Compound & Symmetry & Functional & Volume per atom [Å³/atom] & experiment \\
\hline
IrO2 & P4_2/mnm & DFT (LDA) & 10.3 & volume = 10.68 Å³/atom (diffraction) \\